Simulation summary

[DFT (PBEsol)] RuNiAl2 (P4/mmm): elastic tensor component C13 = 125.9 GPa, elastic tensor component C33 = 338.0 GPa, elastic tensor component C44 = 115.8 GPa, Poisson's ratio (Hill) = 0.262, v_L (polycrystal) = 6.899 km/s, isotropic aggregate V_S = 3.920 km/s
[DFT (PBE)] cubic Ag1 Br4 Li3 (Pm-3m, No. 221) (remark: doubtful: it includes the strain energy of another functional's geometry): energy relative to the composition-weighted average of AgBr and LiBr in their Fm-3m forms = 14.71 meV per atom
[DFT (r2SCAN)] CrB-type niobium monoboride (Cmcm, No. 63), +2.25% shear strain between [010] and [001]: calculated band gap = 0.00 eV [experiment: unstrained NbB (Cmcm): band gap = 0 eV (a metal, no gap)]
[PET-OMAD-S (machine-learned potential)] rhombohedral tetraaluminium tricarbide, at 20 GPa: elastic tensor component C44 = 112.3 GPa, Poisson's ratio (Hill) = 0.286, v_L (polycrystal) = 10.92 km/s, isotropic aggregate V_S = 5.982 km/s, Debye temperature from elastic constants = 910.6 K
[PET-OMat-S (machine-learned potential)] tetragonal Ru3 Ta1 Ti2 (P4/mmm, No. 123): lowest optical phonon frequency at Γ (imaginary shown as negative) = 92.31 cm^-1
[hybrid DFT (HSE06)] gersdorffite (nickel arsenide sulfide) (P213, No. 198): calculated band gap = 0.00 eV
[AM05] rhombohedral Ca1 Ge1 N2 (R-3m, No. 166): mean atomic volume = 17.6 A^3/atom
[LAK] cubic Au2 Sn1 Y1 (Fm-3m, No. 225): mean atomic volume = 22.7 A^3/atom